DFT results

Compound & Space group & Case & Method & Remark & Result & experiment \\
\hline
ReTa & Cmmm & - & PET-OMat-S (machine-learned potential) & - & formation enthalpy -0.20 eV/atom & - \\
Co$_{2}$RhAl & Pmmm & - & DFT-PBEsol & - & average volume per atom 11.8 Å³/atom & - \\
CdI2-type MgI2 & P-3m1 & sheet, 3 layers & revPBE & - & calculated min. direct gap 4.056 eV & - \\
Ag$_{2}$CsI$_{3}$ & Cmcm & neutral antisite I on the Ag sublattice (IAg), 24-site supercell & HSE06@PBE & - & calculated maximum bandgap in the neighbourhood of the Fermi energy 2.312 eV; calculated energy gap between occupied and unoccupied states 2.312 eV & - \\
ScAlO3 & R3c & - & DFT (LDA) & - & orientationally averaged effective hole mass (harmonic average) 1.074 m0 & - \\
ordered Sn$_{0.75}$Ge$_{0.25}$ & I-42d & - & MACE-MPA-0 (machine-learned potential) & - & average volume per atom 26.0 Å³/atom & - \\
FeB2 & Pnma & (100) surface, 7.2 Å film & DFT (r2SCAN) & - & ⟨d$_{NN}$⟩ 1.787 Å; film thickness (nucleus to nucleus) 5.952 Å; closest atom–atom distance 1.651 Å & - \\
InGaS3 & Cc & - & AM05 & - & calculated energy gap 1.33 eV & InGaS3 (P61): band gap 2.73 eV (imaging spectroscopic ellipsometry) \\
Pt$_{3}$Ca$_{2}$O$_{8}$ & R-3m & neutral Ca vacancy defect (VCa), 26-site supercell & DFT-PBE & doubtful & total spin magnetic moment of the cell 0.001 Bohr magnetons & - \\
α-quartz silicon(IV) oxide(0001) surface & P3$_{2}$21 & thickness t = 9.2 Å & PBE+D3(BJ) & - & calculated energy gap 4.18 eV & bulk SiO2 (quartz, P3121): band gap 9.0 eV (approximate) \\
zinc-blende tin monocarbide & F-43m & - & hybrid DFT (HSE06) & - & calculated maximum bandgap in the neighbourhood of the Fermi energy 1.443 eV; calculated energy gap between occupied and unoccupied states 1.443 eV & - \\
Ag$_{3}$Ni$_{2}$ & - & (100) slab, ~8 Å thick, outermost Ag replaced by Mg & DFT-PBEsol & - & calculated energy gap 0.00 eV & - \\
GeHf$_{2}$O$_{6}$ & C2 & - & DFT-PBEsol & - & formation enthalpy -2.83 eV/atom & - \\
TaNbC2 & P-6m2 & neutral Nb vacancy, 32-atom cell & DFT-PBE & - & average nearest-neighbor outward relaxation at the defect site 0.078 Å; maximum displacement of a host atom from its unrelaxed position 0.171 Å & - \\
hexagonal diamond elemental tin(10-10) surface & - & H-passivated thin film, t = 4.0 Å & DFT-PBEsol & - & calculated min. direct gap 1.187 eV & bulk Sn (α, Fd-3m): band gap 0.0 eV (0 K) \\
ZrSSe & Imma & (110) surface, 10.7 Å film & SCAN & - & calculated energy gap 0.87 eV & ZrSSe (P-3m1): band gap 1.46 eV (single crystal, n-type, approximate) \\
Cd2SeSO8 & Pm & neutral Cd vacancy (site 2 of 2), supercell size: 24 atoms, reference: pure elements & WC & doubtful: it includes the strain energy of another functional's geometry & E$_{f}$ 5.84 eV & - \\
In$_{3}$P$_{2}$As & Imm2 & - & DFT (r2SCAN) & - & calculated maximum bandgap in the neighbourhood of the Fermi energy 0.679 eV; calculated energy gap between occupied and unoccupied states 0.679 eV & - \\
NiMnP$_{2}$S$_{6}$ & C2 & free-standing 2D crystal, 2 ML & rev-vdW-DF2 & - & work function 5.37 eV & - \\
Ge$_{2}$C$_{3}$ & R3m & - & DFT (r2SCAN) & - & N(E) within ~0.2 eV of E$_{F}$ 0.122 states/eV per atom & - \\
HfBaCCl(11-20) surface & R3m & thickness t = 7.1 Å & DFT-PBEsol & - & E$_{vac}$ − E$_{CBM}$ 1.80 eV & - \\
AlVScAs & Pmn2$_{1}$ & - & DFT-PBEsol & - & lowest optical phonon frequency at Γ (imaginary shown as negative) 100.4 cm^-1 & - \\
rutile-type zirconium oxide(001) surface & P4$_{2}$/mnm & thickness t = 4.8 Å & DFT-PBE & - & E$_{vac}$ − E$_{CBM}$ 2.10 eV & ZrO2 (phase not stated): electron affinity 2.4 eV \\
Al$_{2}$InN$_{3}$ & Cm & neutral In vacancy defect (VIn) (site 2 of 2), 36-site supercell & DFT-PBEsol & - & total spin magnetic moment of the cell 3.001 Bohr magnetons; highest spin magnetic moment among all atomic sites 0.424 Bohr magnetons & - \\
FeLiP & P4/nmm & - & rSCAN & - & N(E) within ~0.4 eV of E$_{F}$ 0.536 states/eV per atom & - \\
ZrTiO4 & C2/m & (100) surface, 15.4 Å film & rigid-ion Morse (force field) & - & surface formation energy 1.63 J m-2 & - \\
WTa(100) surface & Cmmm & thickness t = 8.0 Å & DFT-PBEsol & - & work function 4.10 eV & - \\
palladium diantimonide (PdSb$_{2}$) & Pa-3 & (001) slab, thickness t = 12.9 Å & AM05 & - & work function 4.39 eV & - \\
hafnium(IV) silicate (HfSiO$_{4}$) & F-43m & - & DFT-PBEsol & - & calculated maximum bandgap in the neighbourhood of the Fermi energy 4.891 eV; calculated energy gap between occupied and unoccupied states 4.891 eV & HfSiO4 (amorphous): band gap 6.0 eV \\
InSb$_{3}$Te$_{6}$ & - & neutral Te vacancy defect (VTe) (site 1 of 6) in a sheet, 20-site supercell & DFT-PBEsol & - & vertical distance between the top and bottom atoms 7.450 Å; average nearest-neighbor outward relaxation at the defect site 0.124 Å; maximum displacement of a host atom from its unrelaxed position 0.256 Å & - \\
CuNiCo(010) surface & Imm2 & thickness t = 5.4 Å & DFT-PBEsol & - & calculated energy gap 0.00 eV & - \\
Sn2CGe & P3m1 & (11-20) surface, 3.9 Å film & DFT-PBEsol & - & E$_{vac}$ − E$_{CBM}$ 4.18 eV & - \\